DFT results

TiMoC (P3m1)
functional: DFT-r2SCAN
heat of formation: -0.6 eV per atom

strontium subnitride (Sr<sub>2</sub>N) (R-3m, No. 166)
functional: DFT-PBEsol
heat of formation: -0.6 eV per atom

Sn2SiO4 (Fd-3m)
functional: DFT-PBEsol
heat of formation: -1.7 eV per atom

PtCu<sub>3</sub> (P-6m2, No. 187)
functional: DFT-PBEsol
heat of formation: 0.0 eV per atom
experiment: PtCu3 (Pm-3m): formation enthalpy = -43.19 kJ/mol (powder, direct synthesis calorimetry)

Cu<sub>3</sub>SbTe<sub>4</sub> (P-43m, No. 215)
functional: DFT (LDA)
heat of formation: 0.1 eV per atom

L21 TiNi<sub>2</sub>Sn
functional: MACE-MPA-0 (machine-learned potential)
heat of formation: -0.4 eV per atom
experiment: formation enthalpy = -187 kJ/mol (298 K, direct reaction calorimetry)

HfTiC (R3m)
functional: DFT-r2SCAN
heat of formation: -0.8 eV per atom

WTi<sub>3</sub> (P4/mmm, No. 123)
functional: MACE-MPA-0 (machine-learned potential)
heat of formation: 0.1 eV per atom

TaNbMoC<sub>2</sub> (R3m, No. 160)
functional: PET-OMat-S (machine-learned potential)
heat of formation: -0.5 eV per atom

tetragonal LaC2 (I4/mmm)
functional: DFT (LDA)
heat of formation: 0.0 eV per atom
experiment: formation enthalpy = -17 kcal/mol, or -0.246 eV/atom (298 K)

ZrScN<sub>2</sub> (P4/mmm, No. 123), superlattice with 1/1 periodicity
functional: PBEsol+SOC
remark: doubtful: it includes the strain energy of another functional's geometry
heat of formation: -2.1 eV per atom

ZrTiHf<sub>2</sub>N<sub>4</sub> (I-4m2, No. 119)
functional: DFT-PBEsol
heat of formation: -1.9 eV per atom